Calculated properties

Ba1 Cu1 Ga1 (P-6m2), at the lattice parameters of BaPdGa / PBEsol (remark: without LO-TO splitting) / top optical phonon: 161 cm-1
Cl6 Cs2 Li1 Sc1 (Fm-3m), at 1 GPa / PBEsol (remark: without LO-TO splitting) / top optical phonon: 308 cm-1
Ga2 Ge1 Te1 (I-42d) / PBEsol (remark: without LO-TO splitting) / top optical phonon: 287 cm-1
N1 Sc2 Sn2 Y2 (I4/mmm) / PET-OMat-S (machine-learned potential) (remark: without LO-TO splitting) / top optical phonon: 417 cm-1
La1 Pd1 Pt1 Y1 (Amm2) / PET-MAD-S 1.6 (machine-learned potential) (remark: without LO-TO splitting) / top optical phonon: 142 cm-1
Au1 Nb1 (Pmma) / PBEsol (remark: without LO-TO splitting) / top optical phonon: 205 cm-1
Na2 P1 S4 Tl1 (I-42m) / PBEsol (remark: doubtful; without LO-TO splitting) / top optical phonon: 524 cm-1
As2 B3 Sb1 (P3m1) / PBEsol (remark: without LO-TO splitting) / top optical phonon: 692 cm-1
B2 Ba1 O6 Si1 (R-3) / PET-MAD-S 1.6 (machine-learned potential) (remark: without LO-TO splitting) / top optical phonon: 1250 cm-1
ZrAgGa2 (P4/mmm), -1.5% biaxial strain in the (001) plane / HSE06 (remark: without LO-TO splitting) / top optical phonon: 225 cm-1
C1 Se2 V2 (R-3m) / r²SCAN+D3(BJ) (remark: without LO-TO splitting) / top optical phonon: 614 cm-1
Al1 Li1 Mg1 O3 (Imm2) / PBEsol (remark: without LO-TO splitting) / top optical phonon: 637 cm-1
N6 Nb1 Ti2 Zr3 (P-3m1) / PBEsol (remark: without LO-TO splitting) / top optical phonon: 559 cm-1
Al1 Mg2 Sn1 (I4/mmm) / LDA (remark: without LO-TO splitting) / top optical phonon: 251 cm-1
C2 Nb1 W1 (R3m) / PET-OMat-S (machine-learned potential) (remark: without LO-TO splitting) / top optical phonon: 683 cm-1
Ru2 Si1 (Fm-3m) / HSE06 (remark: without LO-TO splitting) / top optical phonon: 403 cm-1
CrB-type niobium monoboride, [001]–[010] shear strain: +1.5% / r²SCAN (remark: without LO-TO splitting) / top optical phonon: 611 cm-1
Ag2 Hg1 Se3 Si1 Te1 (Cm), biaxial ε∥ = -0.75%, (001) plane / PET-OMat-S (machine-learned potential) (remark: without LO-TO splitting) / top optical phonon: 378 cm-1
AlSI (C2/m) / r²SCAN+D3(BJ) (remark: without LO-TO splitting) / top optical phonon: 463 cm-1
Co1 La1 P1 (I41md) / r²SCAN (remark: doubtful: a missing or small moment may come from starting with too little spin, or none; without LO-TO splitting) / top optical phonon: 307 cm-1
B8 barium oxide, +2.4% uniaxial strain parallel to [1-100] / WC (remark: without LO-TO splitting) / top optical phonon: 425 cm-1; vs measured: unstrained BaO (Fm-3m): highest zone-centre phonon = 146 cm⁻¹ (infrared TO mode)
Al1 V5 (Cmmm) / r²SCAN (remark: without LO-TO splitting) / top optical phonon: 394 cm-1
Ga1 In3 P2 Sb2 (Cm) / SG4 (remark: without LO-TO splitting) / top optical phonon: 318 cm-1
Br3 Cl1 S4 Zr2 (P1) / r²SCAN+D3(BJ) (remark: without LO-TO splitting) / top optical phonon: 559 cm-1
Se2 Sn1 Sr1 (Cm) / PET-OMAD-S (machine-learned potential) (remark: without LO-TO splitting) / top optical phonon: 160 cm-1
Pd2Si (palladium silicide) (Fm-3m) / MACE-MPA-0 (machine-learned potential) (remark: without LO-TO splitting) / top optical phonon: 293 cm-1
Li1 S1 Sb1 (P21/m) / MACE-MPA-0 (machine-learned potential) (remark: without LO-TO splitting) / top optical phonon: 342 cm-1
NbAuAl (P-6m2), on the lattice of HfAuAl / GAM (remark: without LO-TO splitting) / top optical phonon: 322 cm-1
S4 Si1 Sr2 (P21/m) / r²SCAN (remark: without LO-TO splitting) / top optical phonon: 545 cm-1
Li2Na2ZrS3Se (P1) / PBEsol (remark: doubtful: it relaxed to a cell whose proportions differ from the given one's by over 8%; without LO-TO splitting) / top optical phonon: 388 cm-1
Al1 Au3 (Imm2) / PBEsol (remark: without LO-TO splitting) / top optical phonon: 279 cm-1
Ba2Ca2Au4As3P (Cm), at 2 GPa / PBEsol (remark: without LO-TO splitting) / top optical phonon: 282 cm-1